Simulation summary

We ran HSE06 on MnPtF6 in R-3 and found that its theoretical VBM–CBM gap is 3.77 eV.
When CrHfAs2 in P-3m1, no. 164 ((0001) in-plane biaxial strain of +2%) is calculated with AM05, the theoretical VBM–CBM gap is 0.00 eV.
When rhombohedral antimony telluride in R-3m, no. 166 (applied [11-20]–[0001] shear of +1.2%) is calculated with LDA, the theoretical VBM–CBM gap is 0.00 eV. When unstrained Sb2Te3 (R-3m) is measured, the band gap is 0.3 eV (300 K).
We ran PBEsol on Sr2LuBiO6 in Fm-3m, no. 225 and found that its theoretical VBM–CBM gap is 1.97 eV.
We ran HSE06 on SrBePH in P3m1, no. 156 and found that its theoretical VBM–CBM gap is 2.08 eV.
When CsBiN in C2/m is calculated with HSEsol, the theoretical VBM–CBM gap is 0.00 eV.
When MoBr6 in R-3, no. 148 (at 2 GPa) is calculated with rVV10 (remark: doubtful: the gap is so narrow that the bands may be crossed or inverted), the theoretical VBM–CBM gap is 0.05 eV.
When Ga2STe2 in Imm2, no. 44 (at 4 GPa) is calculated with HSE12, the theoretical VBM–CBM gap is 2.14 eV.
We ran WC on LaCuNiGe2 in I-4m2, no. 119 (at the lattice parameters of LaCuAuGe2) and found that its theoretical VBM–CBM gap is 0.00 eV.
We ran PBEsol on TaWNb2C4 in Pmm2, no. 25 and found that its theoretical VBM–CBM gap is 0.00 eV.
We ran AM05 on HgCd3Se3Te in P3m1, no. 156 (at the lattice parameters of HgZn3Se3Te) and found that its theoretical VBM–CBM gap is 0.00 eV.
We ran DSH on AuNCO in P21/m, no. 11 and found that its theoretical VBM–CBM gap is 4.23 eV.
When Ti4Zn in I4/mmm, no. 139 ((100) plane strained biaxially by +2.4%, remaining dimensions unchanged) is calculated with HSEsol, the theoretical VBM–CBM gap is 0.00 eV.
When CdSiN2 in I-42d (+2.4% biaxial strain in the (001) plane) is calculated with HSE06, the theoretical VBM–CBM gap is 2.95 eV.
When ZnGa4P4S in R3m, no. 160 (at the lattice parameters of CdGa4P4S) is calculated with LDA, the theoretical VBM–CBM gap is 1.11 eV.
We ran PBEsol on SrAg2PbS4 in I-42m, no. 121 (+0.75% uniaxial deformation along [100]) and found that its theoretical VBM–CBM gap is 0.00 eV.
When PbGeSeTe in R3m, no. 160 (at the lattice parameters of PbSnSeTe) is calculated with MVS, the theoretical VBM–CBM gap is 1.07 eV.
We ran r²SCAN+D3(BJ)-ATM on In4AlP5 in I-4m2 and found that its theoretical VBM–CBM gap is 1.44 eV. Measurements on Al0.2In0.8P (P63mc) find a band gap of 1.8 eV (nanostructure, 300 K, broad cathodoluminescence peak assigned to the shell).
We ran LMBJ on SrAl4S7 in C2/c, no. 15 (uniaxially strained by +2% along [010], zero transverse strain) and found that its theoretical VBM–CBM gap is 3.92 eV.
We ran r2SCAN on CsBaSb in P4/nmm and found that its theoretical VBM–CBM gap is 1.44 eV.
When Al4Si4As3P in Cm, no. 8 is calculated with evGW0@r²SCAN, the theoretical VBM–CBM gap is 1.61 eV.
We ran HSE06 on Mg2SrS3 in P-3m1, no. 164 and found that its theoretical VBM–CBM gap is 3.51 eV.
When BiSeO in I4/mmm, no. 139 (at 2 GPa) is calculated with HSE06, the theoretical VBM–CBM gap is 1.07 eV.
We ran HSEsol on NaAlSe2S in Cm, no. 8 (at the lattice parameters of NaTlSe2S) and found that its theoretical VBM–CBM gap is 1.10 eV.
When ScGa5N6 in P3m1 is calculated with r²SCANh, the theoretical VBM–CBM gap is 3.17 eV.
When Ba2LaTaO6 in R-3, no. 148 (uniaxially strained by +2.4% along [1-100], zero transverse strain) is calculated with PBEsol, the theoretical VBM–CBM gap is 3.55 eV.
We ran RS-DDH on BiGaSeO6 in P312, no. 149 (at the lattice parameters of BiGaTeO6) and found that its theoretical VBM–CBM gap is 3.11 eV.
We ran HSE06 on K2InBiCl6 in R3 and found that its theoretical VBM–CBM gap is 3.08 eV.
When Cs2AuAs in Cmcm, no. 63 (at 2 GPa) is calculated with rev-vdW-DF2, the theoretical VBM–CBM gap is 0.64 eV.
When GaAl2N3 in Immm, no. 71 ((010) in-plane biaxial strain of -1.5%) is calculated with GLLB-SC, the theoretical VBM–CBM gap is 4.83 eV. Measurements on GaAl2N3 (alloy, P63mc) find a band gap of 4.87 eV (film, optical transmittance and reflectance).
We ran HSE06 on cadmium sulfide in R3m, no. 160 and found that its theoretical VBM–CBM gap is 2.17 eV. Measurements on CdS (wurtzite, P63mc) find a band gap of 2.42 eV (at Γ).
We ran optB86b-vdW on germanium in C2/m, no. 12 and found that its theoretical VBM–CBM gap is 0.00 eV.